Computed values

Cd4ZnS4Se (Imm2) was studied in HSE06, where its calculated VBM–CBM gap equals 1.98 eV.
Within r2SCAN, the (110) surface of HfTaAg (P4/nmm) (14.4 Å film) is found to have an electronic DOS in a window of about ±0.2 eV centered on the Fermi energy of 0.838 states/eV per atom.
SrSc2In3 (P4/mmm) was studied in r2SCAN, where its a equals 3.685 Å and its cell parameter along the c axis equals 11.30 Å.
The (11-20) surface plane of ordered Ba0.5Sr0.5Te (R3m) (11.7 Å film) was studied in r2SCAN, where its electron affinity χ equals 2.10 eV.
Within r2SCAN0, scheelite-type YVO4 is found to have a calculated maximum gap around the Fermi energy of 5.597 eV and a calculated energy gap between occupied and unoccupied states of 5.597 eV. Experiment gives YVO4 (zircon, I41/amd) a band gap of 3.8 eV (single crystal, optical absorption and reflectance).
Al7As5Sb2 (R3m) was studied in r2SCAN, where its calculated maximum gap around the Fermi energy equals 0.792 eV and its calculated energy gap between occupied and unoccupied states equals 0.792 eV.
An iron-for-cobalt substitution (FeCo) in LaCoN3 (C2/m) (8.33% Fe) was studied in r2SCAN (remark: doubtful), where its a equals 10.72 Å, its b-axis lattice constant equals 4.041 Å, its cell parameter along the c axis equals 7.452 Å, its mean distance between the dopant and its 3 nearest neighbours equals 1.795 Å and its volume change per atom equals 0.136 %.
The (11-20) surface of LiN3 (R-3m) (9.7 Å film) was studied in LAK, where its electron affinity χ equals 2.15 eV.
The (010) surface plane of MgRh3In2 (Cmmm) (6.7 Å film) was studied in PBEsol, where its E_vac − E_F equals 4.57 eV.
A lithium-for-gold substitution (LiAu) (next to 12 Pd) in Pd8Au3 (C2/m) (1 in 9) was studied in r2SCAN, where its electronic DOS in a window of about ±0.4 eV centered on the Fermi energy equals 1.282 states/eV per atom.
The (111) surface plane of Sc6Al2O (Fm-3m) (20.2 Å film) was studied in r2SCAN+rVV10, where its specific surface energy equals 1.57 J m⁻².
A neutral hafnium-site vacancy (VHf) (site 2 of 2) in Hf3GeO8 (P2/m) (24-atom cell, from the pure elements) was studied in r2SCAN+rVV10 (remark: doubtful: it includes the strain energy of another functional's geometry), where its formation enthalpy equals 17.97 eV.
Within r2SCAN, a neutral indium-on-nickel antisite (InNi) (site 4 of 4) in Ni9In2Sb (P4/mmm) (48-atom cell) is found to have an electronic DOS in a window of about ±0.4 eV centered on the Fermi energy of 0.692 states/eV per atom, a spin polarization around the Fermi energy of -20.19 %, a net magnetic moment of the simulation cell (spin only) of 3.202 μ_B and a maximum local spin moment of 0.269 μ_B.
Within r2SCAN, SrAg2SiTe3Se (P1) is found to have an enthalpy of formation of -0.64 eV atom⁻¹.
Within HSE06, LiBa3SrB3N6 (R-3m) is found to have an enthalpy of formation of -1.09 eV atom⁻¹.
The (110) surface plane of MnCo3B2 (Fmm2) (5.4 Å film) was studied in HSE03, where its calculated VBM–CBM gap equals 0.00 eV.